DFT results

BN in F-43m, +3% biaxial strain in the (110) plane, other dimensions held by HSE06@PBE => calculated smallest direct gap 9.791 eV; vs expt.: BN (hexagonal (layered), P63/mmc): smallest direct gap = 6.42 eV (film, 300 K, photocurrent excitation spectroscopy)
GaB2N2P in I-4m2, no. 119, +3.6% biaxial strain in the (001) plane, other dimensions held by HSE03 => calculated smallest direct gap 1.708 eV
alpha-rhombohedral elemental boron, -3% biaxial strain in the (0001) plane, other dimensions held by optB86b-vdW => calculated smallest direct gap 1.237 eV; vs expt.: B (amorphous): smallest direct gap = 2.08 eV (298 K, onset of direct absorption, tentative assignment, 0.37 um film, optical absorption)
NaI in Fm-3m by GW (G0W0@PBEsol) => calculated smallest direct gap 5.720 eV; vs expt.: optical gap = 5.6 eV (lowest absorption peak)
tetragonal germanium(IV) oxide, +1% biaxial strain in the (001) plane by GW (G0W0@PBEsol) => calculated smallest direct gap 3.526 eV; vs expt.: unstrained GeO2 (rutile, P42/mnm): optical gap = 5.35 eV (direct-allowed transition)
B1 lead monoselenide, +3.6% uniaxial strain along [001] by GW (G0W0@PBEsol) => calculated smallest direct gap 0.653 eV; vs expt.: unstrained PbSe (rocksalt, Fm-3m): smallest direct gap = 0.29 eV (300 K, direct)
Al2PAs in P-4m2, no. 115, +4.5% biaxial strain in the (001) plane by HSEsol => calculated smallest direct gap 1.609 eV
zinc-blende cadmium(II) selenide by DFT-HSE06 => calculated smallest direct gap 1.239 eV; vs expt.: band gap = 1.7 eV (zincblende, 300 K)